{"formula": "ZrSnTe4", "sg": "I-4", "xc": "PET-OMAD-S (machine-learned potential)", "elastic constant C44 [GPa]": 9.15, "Poisson's ratio (Hill average)": 0.250, "longitudinal speed of sound in a polycrystal [km/s]": 1.975, "transverse speed of sound in a polycrystal [km/s]": 1.140, "elastic Debye temperature [K]": 114.6}
{"formula": "ScGaN2", "sg": "P4/nmm", "case": "on the lattice of ScInN2", "xc": "RS-DDH", "remark": "doubtful: a control may not isolate what it is meant to, or may not be quite as described", "calculated band gap [eV]": 1.7}
{"formula": "In4Al2AsP5", "sg": "P3m1", "xc": "SCAN", "volume [Å³/atom]": 24}
{"formula": "AlGa3N2As2", "sg": "P3m1", "xc": "r2SCAN", "lowest optical phonon at the zone centre (negative if imaginary) [cm⁻¹]": 55.27}
{"formula": "SnCd2SSe2", "sg": "P3m1", "xc": "MACE-MPA-0 (machine-learned potential)", "lowest optical phonon at the zone centre (negative if imaginary) [cm⁻¹]": 36.61}
{"formula": "HfZr2Ir6Pt3", "sg": "C2/m", "xc": "HSE06", "formation energy [eV/atom]": -1.0}
{"formula": "MgBeZn2O4", "sg": "I-42m", "xc": "r2SCAN+D3(BJ)", "remark": "doubtful: it includes the strain energy of another functional's geometry", "formation energy [eV/atom]": -2.2}
{"formula": "Pd-Ni-Ga-Al compound PdNiGaAl", "sg": "P4mm", "xc": "HSE06", "lowest optical phonon at the zone centre (negative if imaginary) [cm⁻¹]": 100.7}
{"formula": "yttrium aluminum fluoride YAlF6", "sg": "Fm-3m", "xc": "HSE06", "formation energy [eV/atom]": -4.0}
{"formula": "BeZnTe2", "sg": "P-4m2", "case": "-0.8% uniaxial strain along [110]", "xc": "PBEsol", "volume [Å³/atom]": 25}
{"formula": "Y-Rh-Pb compound YRhPb", "sg": "P4/nmm", "xc": "r2SCAN", "density of states within about 0.4 eV of the Fermi level [states/eV per atom]": 0.655, "highest zone-centre vibration of the computed cell [cm⁻¹]": 171.9}
{"formula": "Hf3TiCN2", "sg": "I4mm", "xc": "HSEsol", "density of states within about 0.2 eV of the Fermi level [states/eV per atom]": 0.367}
{"formula": "potassium thallium oxide KTlO2", "sg": "R3m", "xc": "r2SCAN", "lowest optical phonon at the zone centre (negative if imaginary) [cm⁻¹]": 93.25, "mean lattice thermal conductivity at 300 K [W/(m K)]": 5.502, "lattice thermal conductivity across the c axis at 300 K [W/(m K)]": 6.444, "lattice thermal conductivity along the c axis at 300 K [W/(m K)]": 3.618, "mean lattice thermal conductivity at 300 K with a single isotope of each element [W/(m K)]": 5.518}
{"formula": "niobium vanadium carbide Nb5VC6", "sg": "P-3m1", "xc": "PBEsol", "elastic constant C33 [GPa]": 545.1, "elastic constant C44 [GPa]": 250.2, "Poisson's ratio (Hill average)": 0.228, "longitudinal speed of sound in a polycrystal [km/s]": 8.879, "transverse speed of sound in a polycrystal [km/s]": 5.273, "elastic Debye temperature [K]": 790.1}
{"formula": "half-Heusler TaRhSn", "case": "biaxial ε∥ = +1.5%, (001) plane", "xc": "N12", "energy relative to the unstrained cell [meV/atom]": 6.829, "mean in-plane stress, positive in tension [GPa]": 3.927}
{"formula": "barium hafnium titanium phosphide Ba3HfTi2P6", "sg": "C2/m", "xc": "optB88-vdW", "density of states within about 0.4 eV of the Fermi level [states/eV per atom]": 0.295, "energy of mixing from BaTiP2 and BaHfP2 in the R-3m structure [meV/atom]": 5.623}
{"formula": "Rb2BaSnI6", "sg": "R3", "xc": "HSE06", "volume [Å³/atom]": 52}
{"formula": "Mg3Cu3S4Te2", "sg": "P3m1", "case": "at a pressure of 2 GPa", "xc": "r2SCAN", "change in volume [%]": -3.250}
{"formula": "SO3", "sg": "P21/c", "case": "biaxial ε∥ = +2%, (010) plane", "xc": "PET-OMAD-S+D3(BJ) (machine-learned potential)", "energy relative to the unstrained cell [meV/atom]": 0.639, "mean in-plane stress, positive in tension [GPa]": 0.338}
{"formula": "Ti4GaSnN2", "sg": "P-6m2", "xc": "HSE06", "remark": "doubtful: it includes the strain energy of another functional's geometry", "formation energy [eV/atom]": -1.2}
{"formula": "cesium rubidium copper phosphide Cs3RbCu2P2", "sg": "Pm", "xc": "DD-r2SCANH", "calculated band gap [eV]": 1.9}
{"formula": "barium nickel phosphide BaNi2P2", "sg": "I4/mmm", "xc": "HSE06", "remark": "doubtful: it relaxed to a cell whose proportions differ from the given one's by over 8%", "volume [Å³/atom]": 19}
{"formula": "cotunnite HfO2", "sg": "Pnma", "case": "-2% uniaxial strain along [010]", "xc": "r2SCAN", "energy relative to the unstrained cell [meV/atom]": 3.684, "uniaxial stress, positive in tension [GPa]": -6.021}
{"formula": "cesium lithium tantalum oxide CsLiTa2O6", "sg": "Pmm2", "xc": "TASK", "remark": "doubtful", "hole mass (harmonic mean over directions) [m_e]": 2.119}
{"formula": "Sn5Si2C", "sg": "Cmm2", "xc": "r2SCAN", "density [g/cm³]": 5.388, "mean distance to the nearest neighbour [Å]": 2.275, "lattice constant a [Å]": 7.378, "lattice constant b [Å]": 8.575, "lattice constant c [Å]": 6.448, "mean distance from the Sn site to its first shell of neighbours [Å]": 2.707}
{"formula": "NaCaAt3", "sg": "P63/mmc", "xc": "r2SCAN+D3(BJ)-ATM", "remark": "without LO-TO splitting", "highest zone-center phonon frequency [cm-1]": 234}
{"formula": "ZrSi2CGe2", "sg": "Imm2", "case": "biaxial ε∥ = +3%, (100) plane", "xc": "AM05", "calculated band gap [eV]": 0.0}
{"formula": "InAl2As3", "sg": "I-4m2", "xc": "PBEsol", "shear modulus (Hill average) [GPa]": 34.34, "Young's modulus (Hill average) [GPa]": 87.88, "elastic constant C11 [GPa]": 120.2, "elastic constant C12 [GPa]": 29.16, "elastic constant C13 [GPa]": 51.09}
{"formula": "ordered Si0.75Ge0.25O2", "sg": "Pmmm", "xc": "DSH", "calculated smallest direct gap [eV]": 7.950}
{"formula": "WC-type ZrTe", "case": "uniaxial strain ε = +0.75% along [11-20]", "xc": "WC", "volume [Å³/atom]": 24, "experiment": "unstrained ZrTe (P-6m2): volume 23.68 Å³/atom (diffraction)"}
{"formula": "magnesium beryllium oxide Mg3BeO4", "sg": "P63mc", "xc": "PET-OMAD-S (machine-learned potential)", "bulk modulus [GPa]": 135}
{"formula": "Cu2HgPbSe2Te2", "sg": "Fmm2", "xc": "LDA", "calculated band gap [eV]": 0.0}